With MACE-MPA-0 (machine-learned potential), we obtain for orthorhombic Fe2Co3PdNi2 (space group Pmm2) a shear modulus (Hill average) of 85.52 GPa, a Young's modulus (Hill average) of 221.9 GPa, a Poisson's ratio (Hill average) of 0.297, a longitudinal speed of sound in a polycrystal of 5.767 km/s, a transverse speed of sound in a polycrystal of 3.098 km/s and an elastic Debye temperature of 450.6 K.
With SevenNet-l3i5 (machine-learned potential), we obtain for cubic indium monosulfide (InS) (space group Fm-3m) a shear modulus (Hill average) of 18.58 GPa, a Young's modulus (Hill average) of 49.29 GPa, an elastic constant C11 of 94.58 GPa, an elastic constant C12 of 23.63 GPa, an elastic constant C44 of 11.68 GPa and a Poisson's ratio (Hill average) of 0.326.
Calculations on tetragonal InAlP2 (space group P-4m2) with r2SCAN yield a shear modulus (Hill average) of 41.73 GPa, a Young's modulus (Hill average) of 106.5 GPa, an elastic constant C11 of 144.5 GPa, an elastic constant C12 of 33.70 GPa and an elastic constant C13 of 60.27 GPa.
Calculations on ilmenite-type magnesium metastannate (space group R-3) with r2SCAN yield a shear modulus (Hill average) of 84.71 GPa, a Young's modulus (Hill average) of 216.0 GPa, an elastic constant C11 of 307.7 GPa, an elastic constant C12 of 129.0 GPa and an elastic constant C13 of 84.85 GPa.
Calculations on rhombohedral BaPbF4 (space group R-3m) with SevenNet-l3i5 (machine-learned potential) yield a shear modulus (Hill average) of 23.85 GPa, a Young's modulus (Hill average) of 63.43 GPa, an elastic constant C11 of 92.35 GPa, an elastic constant C12 of 47.68 GPa, an elastic constant C13 of 46.16 GPa and an elastic constant C33 of 93.18 GPa.
With PBE, we obtain for Ga2AlAsSb2 (space group Imm2) a shear modulus (Hill average) of 31.47 GPa, a Young's modulus (Hill average) of 78.44 GPa, a Poisson's ratio (Hill average) of 0.246, a Vickers hardness (empirical estimate) of 4.752 GPa, a longitudinal speed of sound in a polycrystal of 4.401 km/s and a transverse speed of sound in a polycrystal of 2.554 km/s.
With PET-OMat-S (machine-learned potential), we obtain for GaAl3 (space group Cmmm) a shear modulus (Hill average) of 15.53 GPa, a Young's modulus (Hill average) of 43.12 GPa, a Poisson's ratio (Hill average) of 0.389, a longitudinal speed of sound in a polycrystal of 4.796 km/s, a transverse speed of sound in a polycrystal of 2.046 km/s and an elastic Debye temperature of 268.5 K.
With MACE-MPA-0+D3(BJ) (machine-learned potential), we obtain for BaCaSb4O12 (space group P-31m) a shear modulus (Hill average) of 50.81 GPa, a Young's modulus (Hill average) of 129.8 GPa, an elastic constant C11 of 230.2 GPa, an elastic constant C12 of 100.7 GPa, an elastic constant C13 of 48.36 GPa and an elastic constant C33 of 107.0 GPa.
Calculations on orthorhombic FeCoPdCu (space group Pmmm) with PET-OMat-S (machine-learned potential) yield a shear modulus (Hill average) of 65.40 GPa, a Young's modulus (Hill average) of 172.8 GPa, a Poisson's ratio (Hill average) of 0.321, a longitudinal speed of sound in a polycrystal of 5.152 km/s, a transverse speed of sound in a polycrystal of 2.643 km/s and an elastic Debye temperature of 378.5 K.
Calculations on cubic SrTiO3 (space group Pm-3m) with MACE-MPA-0 (machine-learned potential) yield a shear modulus (Hill average) of 108.2 GPa, a Young's modulus (Hill average) of 268.9 GPa, an elastic constant C11 of 313.9 GPa, an elastic constant C12 of 103.9 GPa, an elastic constant C44 of 110.5 GPa and a Poisson's ratio (Hill average) of 0.242. As measured, SrTiO3 (Pm-3m) has a shear modulus of 116.78 GPa (perovskite, 298 K, Hill average of single-crystal elastic constants, ultrasonic pulse), a Young's modulus of 285 GPa, a C11 of 311.6 GPa (cubic perovskite, single crystal, 295 K, resonant ultrasound spectroscopy), a C12 of 102 GPa (cubic, single crystal, 298 K), a C44 of 124 GPa (cubic perovskite, 298 K) and a Poisson's ratio of 0.23.
Calculations on Ag3Cu3Ga2 (space group P-6m2) with MACE-MPA-0 (machine-learned potential) yield a shear modulus (Hill average) of 27.76 GPa, a Young's modulus (Hill average) of 76.11 GPa, an elastic constant C11 of 128.7 GPa, an elastic constant C12 of 78.10 GPa, an elastic constant C13 of 79.86 GPa and an elastic constant C33 of 152.3 GPa.
With SevenNet-0 (machine-learned potential), we obtain for rhombohedral scandium oxide (Sc2O3) (space group R-3) a shear modulus (Hill average) of 73.45 GPa, a Young's modulus (Hill average) of 186.9 GPa, an elastic constant C11 of 285.6 GPa, an elastic constant C12 of 115.4 GPa, an elastic constant C13 of 68.78 GPa and an elastic constant C33 of 193.1 GPa. In experiments on Sc2O3 (Ia-3), the shear modulus is 90.52 GPa (sonic resonance) and the Young's modulus is 241.24 GPa (ceramic, transparent, low porosity).